Calculated properties

When t-Te ((0001)-plane biaxial strain: +1.5%) is calculated with DFT-LDA, the average volume per atom is 32 A^3/atom. Experiment gives unstrained Te (P3121) a volume of 34.00 Å³/atom (diffraction).

When rhombohedral Ta₂NaLiO₆ (space group R3, No. 146) is calculated with DFT (PBE), the E_form is -2.7 eV atom⁻¹.

We ran r2SCAN meta-GGA on monoclinic NiAuY₂O₆ (space group P2₁/c, No. 14) and found that its net magnetic moment μ is 0.1 μB per atom.

We ran DFT (PBE) on CaMg2PBi (space group P3m1) and found that its E_form is -0.7 eV atom⁻¹.

We ran DFT (PBE) on orthorhombic Sn₂PbBaO₆ (space group Amm2, No. 38) and found that its cell parameter a is 8.322 Å, its unit-cell edge length b is 5.885 Å, its cell parameter along the c axis is 5.926 Å, its theoretical density is 7.758 g/cm3, its mean NN distance is 2.190 Å and its shortest Ba–neighbor distance in the first coordination shell is 2.890 Å.

When B2 AlRh (space group Pm-3m) is calculated with DFT-LDA, the average volume per atom is 13 A^3/atom.

We ran RPBE on orthorhombic Ga₂In₂SeTe₃ (space group Fmm2, No. 42) ((100)-plane biaxial strain: +1.5%) and found that its calculated band gap is 0.6 eV.

We ran DFT (PBEsol) on trigonal NiCo₂Fe₃ (space group P-3m1, No. 164) (ε_biax = +2.25% in the (0001) plane, all other strains zero) (remark: doubtful) and found that its total energy per atom referenced to zero strain is 15.87 meV per atom.

We ran HSEsol on a sheet of GeS (+1.2% uniaxial strain in its plane, at right angles to a shortest lattice vector) and found that its ionization potential (IP) is 4.9 eV.

We ran HSE06 hybrid DFT on CuPt-ordered In₂PAs ((10-10)-plane biaxial strain: +1.5%) and found that its calculated band gap is 0.6 eV.

When hexagonal Mn₂OS (space group P-6m2, No. 187) (under 10 GPa pressure) is calculated with AM05, the near-Fermi-level density of states (DOS, window half-width ≈ 0.2 eV) is 0.630 states/eV per atom, the spin polarization near E_F is -50.80 % and the largest on-site spin moment is 2.232 μB.

We ran DFT (PBEsol) on orthorhombic Ru₂GeSi (space group Pmn2₁, No. 31) (ε_biax = +1% in the (001) plane, all other strains zero) and found that its near-Fermi-level density of states (DOS, window half-width ≈ 0.2 eV) is 0.717 states/eV per atom, its total energy per atom referenced to zero strain is 4.007 meV per atom and its average in-plane normal stress (+ tensile, − compressive) is 4.724 GPa.